DFT results

PBEsol gives rhombohedral Cu₃NbSeTe₃ [No. 160] (remark: without LO-TO splitting) a top zone-centre optical mode of 298 cm^-1. r2SCAN predicts that orthorhombic TiTaB₂ [No. 38] has an E_form of -0.91 eV atom⁻¹. PBEsol gives tetragonal LaPtBN [No. 129] a V/N of 14.1 Å³ per atom. HSEsol gives cubic Li₃Ga [No. 225] (ε_biax = -3.6% in the (110) plane) a V/N of 14.7 Å³ per atom. B3LYP+SOC gives cubic HgZn₃S₄ [No. 215] a calculated VBM–CBM gap of 2.42 eV. PBEsol predicts that AlPSSe3 [P1] has a static εr of 9.5. TASK predicts that monoclinic Cu₂ZnGeSeSTe₂ [No. 8] (lattice parameters set to Cu₂ZnSiSeSTe₂ values) has a calculated VBM–CBM gap of 0.19 eV. PBEsol predicts that cubic TiPdNiGa [No. 216] has a softest optical mode frequency at q = 0 (negative if unstable) of 88.54 cm^-1. rVV10 predicts that triclinic H₂InI₂Br₃ [No. 1] has a V/N of 30.8 Å³ per atom. MVS predicts that orthorhombic CaAlNO [No. 26] has a calculated VBM–CBM gap of 2.61 eV. DD-RSH-CAM gives rhombohedral YCd₂AsO₆ [No. 146] a calculated VBM–CBM gap of 4.77 eV. r2SCAN gives triclinic Ba₄Sn₂SeS₇ [No. 1] a V/N of 30.8 Å³ per atom. PET-MAD-S 1.6 (machine-learned potential) gives SrK2SiS3Se [P1] (remark: without LO-TO splitting) a top zone-centre optical mode of 514 cm^-1. r2SCAN gives HfNb3P4 [Pm-3m] a V/N of 16.7 Å³ per atom. r2SCAN predicts that tetragonal BaRh₂GaAs [No. 107] (ε_biax = +0.5% in the (100) plane) has a V/N of 21.5 Å³ per atom. PBEsol predicts that In2GaAlP4 [Pm] has an E_form of -0.32 eV atom⁻¹. HSE06 gives tetragonal Ti₂IrAg [No. 123] a calculated VBM–CBM gap of 0.00 eV. HSE06 gives Pt6SnSb [Fm-3m] an average DOS within approximately ±0.2 eV of the Fermi level of 0.296 states/eV per atom. r2SCAN gives orthorhombic magnesium orthogermanate [No. 74] (-1% uniaxial deformation along [001]) (remark: without LO-TO splitting) a top zone-centre optical mode of 803 cm^-1. Experimentally, unstrained Mg2GeO4 (Fd-3m) has a highest zone-centre phonon of 777 cm⁻¹ (powder, Raman). MACE-MPA-0 (machine-learned potential) predicts that tetragonal LaGd₂In [No. 123] (remark: not the ground state) has an E_form of -0.25 eV atom⁻¹. HSE06 predicts that W3Si4 [I4/mmm] (remark: without LO-TO splitting) has a top zone-centre optical mode of 454 cm^-1. HSE06 predicts that tetragonal MgAg₄Zn₂Ga [No. 123] (remark: doubtful: it relaxed to a cell whose proportions differ from the given one's by over 8%) has a calculated VBM–CBM gap of 0.00 eV. PBEsol predicts that trigonal In₂Al₂AsBi₃ [No. 156] has a bulk modulus B0 of 43 GPa. r2SCAN predicts that rhombohedral Sn₄S₂SeTe [No. 160] (remark: doubtful: it includes the strain energy of another functional's geometry) has an E_form of -0.34 eV atom⁻¹. SevenNet-l3i5 (machine-learned potential) gives cubic Hf₃TiCN₃ [No. 221] a V/N of 11.5 Å³ per atom. r2SCAN+rVV10 gives rhombohedral Na₂RuCl₆ [No. 148] (lattice parameters set to Na₂RuBr₆ values) (remark: doubtful: the run may have ended in a false, metastable or unconverged electronic or spin state) a softest optical mode frequency at q = 0 (negative if unstable) of -435.6 cm^-1. HISS gives MgPb3S2Se2 [Pmm2] a V/N of 25.8 Å³ per atom. HSE06 predicts that hexagonal Ni₃InSn₂ [No. 191] (ε_biax = -1.5% in the (0001) plane) has a softest optical mode frequency at q = 0 (negative if unstable) of 81.33 cm^-1. HISS gives cubic MnAl₃ [No. 221] (at 12 GPa) a magnetic moment per atom of 0.96 μB per atom. r2SCAN predicts that rhombohedral Si₅CGe₄ [No. 160] (-1% uniaxial deformation along [0001]) (remark: without LO-TO splitting) has a top zone-centre optical mode of 755 cm^-1. r2SCAN+D3(BJ) gives trigonal beryllium telluride [No. 164] a V/N of 23.4 Å³ per atom. r2SCAN+D4 predicts that rhombohedral RbClF₂ [No. 166] (remark: doubtful) has a harmonic average of the effective mass of holes over crystal directions of 3.797 m_e.